First-principles data

Compound & Symmetry & Case & expt. & Theory & Remark & Result \\
\hline
BiSbSeTe$_2$ & - & neutral Sb-on-Bi antisite (next to 3 Se and 3 Te) in a sheet, 20 atoms per supercell & - & PBE & doubtful & IP 5.72 eV \\
chalcopyrite LiInSe2 & I-42d & neutral In vacancy, 32-atom cell & - & PBEsol & doubtful: the moment doesn't fit the electron count, so bands are partly filled on this k-mesh & total spin moment per cell 0.877 μB; maximum spin magnetic moment on a single atom 0.155 μB \\
WMo$_2$S$_6$ & Cm & freestanding sheet, 2 ML & - & HSE06 & - & calculated energy gap 1.72 eV \\
Zr$_2$CSi & Pmc2$_1$ & neutral interstitial H atom, 32 atoms per supercell, pure elements as reference & - & r²SCAN+SOC & doubtful: it includes the strain energy of another functional's geometry & defect formation energy 0.19 eV \\
BN & F-43m & - & volume = 5.91 Å³/atom (diffraction) & PET-OMAD-S+D3(BJ) (machine-learned potential) & - & atomic volume 5.8 A^3/atom \\
Fe$_2$CoPt & Pmm2 & Ni incorporated on the Pt sublattice (next to 3 Co, 8 Fe and 3 Pt), 1 out of 6 & - & PBE & - & unit-cell edge length a 2.780 angstrom; lattice parameter b 5.652 angstrom; cell length c 9.587 angstrom; average nearest-neighbor distance at the 14-coordinate dopant site 2.709 angstrom; change in average atomic volume -1.537 % \\
NaCuO$_2$(010) slab & C2/m & film 4.2 angstroms in thickness & - & PBE & - & electron affinity (EA) 4.71 eV \\
HfSnSiGeO$_8$ & Imm2 & - & - & PBE & - & calculated energy gap 1.73 eV \\
NbV$_2$C$_3$ & Immm & - & - & PET-MAD-S 1.6 (machine-learned potential) & - & atomic volume 9.8 A^3/atom \\
Ga$_3$AlIn$_2$N$_6$(10$\bar{1}$0) slab & P31m & film 4.9 angstroms in thickness & - & PBEsol & - & calculated E$_g$^dir 0.735 eV \\
Y3ScHfZrO10 & Cm & - & - & PBE & - & ΔE$_f$ -3.56 eV atom⁻¹ \\
Y$_2$Sc$_2$InN$_5$ & Cm & neutral Y vacancy defect (site 2 of 2), 30 atoms per supercell, pure elements as reference & - & PBE & doubtful: it includes the strain energy of another functional's geometry & defect formation energy 8.33 eV \\